First-principles data

At the r²SCAN+rVV10 level, a neutral aluminum vacancy in Al4SnTe4 in I-4, tetragonal (Al-rich) shows an E_form of 2.13 eV.
According to r2SCAN, Li12Mg3Zr6N14 in P-3 has a theoretical density of 4.14 g/cm^3, a decomposition energy (negative if stable) of 33 meV per atom and a cohesive energy Ec of 4.80 eV atom⁻¹.
According to an estimate of Ce³⁺'s light (r²SCAN+U ΔSCF and a learned potential's force constants, scaled to measurement), K2Ba3Mg2H12 in R-3m has an estimated photon energy of 5d → 4f emission from trivalent cerium of 1.90 eV.
According to optB86b-vdW, Cl2DyI in C2/m, monoclinic (remark: 4f moments left out) has a net spin moment of 0.00 Bohr magnetons per atom.
At the r2SCAN level, AlBaCu4 in Cmmm, orthorhombic shows an average volume per atom of 17.6 Å³ per atom.
According to HSE06, SeTeTh in Pnma, orthorhombic has a calculated smallest valence-to-conduction band separation at the same k-point of 0.59 eV and a calculated Eg (with SOC) of 0.29 eV.
In experiments on Mg2SiO4 (forsterite, Pnma), the band gap is 8.8 eV (298 K, approximate value). According to DD-r²SCANH, wadsleyite (dimagnesium silicate) has a calculated VBM–CBM gap of 8.79 eV.
At the HSE06 level, I6Ni2Sn in R3m, rhombohedral shows a calculated smallest valence-to-conduction band separation at the same k-point of 1.65 eV.
At the r2SCAN level, Ca5ClIIr2 in R3m, rhombohedral shows an average volume per atom of 28.9 Å³ per atom.
At the r2SCAN level, Au3Ir10Ni5 in P-3m1, trigonal shows a formation energy per atom of 0.06 eV atom⁻¹.
According to HSE06, Al8Ga3IrO18 in P21/m, monoclinic has a formation energy per atom of -2.62 eV atom⁻¹.
At the r2SCAN level, C5O4Zr8 in P21/m, monoclinic shows a theoretical density of 6.61 g/cm^3, a decomposition energy (negative if stable) of 60 meV per atom, a cohesive energy Ec of 7.49 eV atom⁻¹ and a density of states at the Fermi energy of 0.23 per eV per atom.
At the G₀W₀@r²SCAN level, FLi2NaS in P63/mmc, hexagonal shows a quasi-particle gap from single-shot GW of 5.99 eV.
According to r2SCAN, CoGe4Y2 in Amm2, orthorhombic has a G-modulus of 55 GPa and a Young's modulus of elasticity of 139 GPa.
At the r2SCAN level, HfIn2O5 in Pnma, orthorhombic shows a bulk modulus B of 161 GPa.
At the r²SCANh level, As24Cd7Mg5Sn12 in C2, monoclinic shows a net spin moment of 0.00 Bohr magnetons per atom.
At the r2SCAN level, Ti3NbN4 in I4/mmm shows a theoretical density of 6.18 g/cm^3, a decomposition energy (negative if stable) of 55 meV per atom, a cohesive energy Ec of 6.68 eV atom⁻¹ and a density of states at the Fermi energy of 0.44 per eV per atom.
At the the study of a defect (r²SCAN, against HSE06's band edges) level, Ge on As's site in wurtzite AlAs in P63mc shows an E_f(defect) at EF = (EV + EC)/2 for the most favorable chemical potentials of 0.33 eV.
According to r2SCAN, the (910) surface of Ta2NbW5Os in C2/m has a specific surface energy of 3.16 J/m².
At the r2SCAN level, the (02-21) surface plane of K7NaO12Sn8 in R3, rhombohedral (remark: perhaps lowered by a distortion) shows a specific surface energy of 0.56 J/m².
At the r2SCAN level, Po3SeZn4 in I-42m, tetragonal (elements: metals) shows a lowest E_f (antisite pair) of 3.96 eV.
At the r²SCAN+rVV10 level, Zn38PtGeTe40 in Pm shows an average volume per atom of 28.2 Å³ per atom.
According to r²SCANh, Mg15PtHf16N32 in P-4m2 has a calculated VBM–CBM gap of 0.62 eV.
At the r2SCAN level, Zn8Ga3CrO8N4 in P1 shows a formation energy per atom of -1.26 eV atom⁻¹.
At the r²SCAN+U level, Ga2GeNi3O8 in P213, cubic shows a bulk modulus B of 207 GPa.
At the r²SCANh level, GeO6Sr2V in I4/mmm, tetragonal shows a calculated VBM–CBM gap of 1.86 eV.
According to HSE06, Ge3O16Ti3Zn4 in R32, rhombohedral has an average volume per atom of 11.1 Å³ per atom.
At the HSE06 level, AlCaN3Sn in R3m, rhombohedral shows a calculated smallest valence-to-conduction band separation at the same k-point of 3.62 eV, a calculated Eg (with SOC) of 3.45 eV, a theoretical density of 5.16 g/cm^3 and a decomposition energy (negative if stable) of 92 meV per atom.
At the r²SCAN+U level, O6SbTiV in Pca21, orthorhombic shows an OH* binding free energy ΔG_OH of 0.04 eV, a η_OER of 0.49 V, a Gibbs free energy change for converting adsorbed OH to adsorbed O of 1.57 eV and an unsigned offset of the step free energy ΔG(OH → O) from 1.6 eV of 0.03 eV.
According to r2SCAN, AsLa2Pt8 in Amm2, orthorhombic has a theoretical density of 15.17 g/cm^3, a decomposition energy (negative if stable) of -32 meV per atom, a cohesive energy Ec of 6.04 eV atom⁻¹ and a density of states at the Fermi energy of 0.41 per eV per atom.
According to r2SCAN, the (310) surface of MoZn12 in Im-3 has an E_vac − EF of 4.30 eV.
At the r2SCAN level, LaHf2Ir2 in I4/mmm shows a calculated VBM–CBM gap of 0.00 eV.